## fcc Ir (Fm-3m)
DFT (r2SCAN) results
volume per atom: 14 A^3/atom
observed: volume = 14.15 Å³/atom (diffraction)

## GaGeHSr (P3m1), +1.5% (0001) biaxial strain
DFT-PBEsol results
volume per atom: 19 A^3/atom

## antifluorite Na2Se
DFT (LDA) results
volume per atom: 25 A^3/atom
observed: volume = 26.31 Å³/atom (diffraction)

## hexagonal diamond Si, +1.5% (10-10) biaxial strain
modified Tersoff (force field) results
volume per atom: 20 A^3/atom
observed: unstrained Si (Fd-3m): volume = 20.02 Å³/atom (298 K, diffraction)

## rock-salt HfN (Fm-3m)
DFT-PBEsol results
volume per atom: 11 A^3/atom
observed: volume = 11.53 Å³/atom (diffraction)

## BaSn5 (P6/mmm)
DFT-PBEsol results
volume per atom: 31 A^3/atom

## half-Heusler AsLiZn, at p = 16 GPa
DFT-PBEsol results
volume per atom: 14 A^3/atom

## hcp Mg (P63/mmc)
DFT (r2SCAN) results
volume per atom: 22 A^3/atom
observed: volume = 23.79 Å³/atom (diffraction)

## CSi3 (P3m1)
DFT (LDA) results
volume per atom: 14 A^3/atom

## beta-brass (CuZn) (Pm-3m), at 12 GPa
PBE+D3 results
volume per atom: 12 A^3/atom
observed: CuZn (Pm-3m) at ambient pressure: volume = 12.77 Å³/atom (diffraction)

## Pd2AuSbSn (P3m1)
DFT (r2SCAN) results
volume per atom: 20 A^3/atom

## ordered Sc0.5Ga0.5N (R-3m)
PET-OMAD-S (machine-learned potential) results
volume per atom: 10 A^3/atom

## CuGa2LiTe4 (I-4)
PET-OMAD-S (machine-learned potential) results
volume per atom: 28 A^3/atom

## hexagonal La2O2S, +0.8% (0001) biaxial strain
LAK results
volume per atom: 21 A^3/atom
observed: unstrained La2O2S (P-3m1): volume = 19.70 Å³/atom (diffraction)

## AlB2-type VB2 (P6/mmm)
DFT-PBE results
volume per atom: 8 A^3/atom
observed: volume = 7.82 Å³/atom (diffraction)

## wurtzite SZn (P63mc), at p = 2.5 GPa
Stillinger-Weber (force field) results
volume per atom: 19 A^3/atom
observed: SZn (P63mc) at ambient pressure: volume = 19.81 Å³/atom (diffraction)

## GeNNaO (R3m)
SCAN results
volume per atom: 17 A^3/atom

## tetragonal BaO2, at p = 5 GPa
DFT-PBEsol results
volume per atom: 15 A^3/atom
observed: BaO2 (I4/mmm) at ambient pressure: volume = 16.33 Å³/atom (diffraction)

## CuRuTa2 (I4/mmm)
BLYP results
volume per atom: 16 A^3/atom

## Pd (Fm-3m)
EAM (force field) results
volume per atom: 15 A^3/atom
observed: volume = 14.75 Å³/atom (diffraction)

## CaF2-type NiSi2, -0.75% uniaxial deformation along [001]
vdW-DF results
volume per atom: 14 A^3/atom
observed: unstrained NiSi2 (Fm-3m): volume = 13.17 Å³/atom (diffraction)

## zinc-blende CdSe (F-43m), -2.4% uniaxial strain along [001]
DFT (LDA) results
volume per atom: 28 A^3/atom
observed: unstrained CdSe (P63mc): volume = 28.05 Å³/atom (diffraction)

## Al2GaN4Sc (P4mm), +1% uniaxial deformation along [001]
PET-MAD-S 1.6 (machine-learned potential) results
volume per atom: 9 A^3/atom

## D022 Al3V, -1.6% uniaxial deformation along [110]
MACE-MPA-0 (machine-learned potential) results
volume per atom: 14 A^3/atom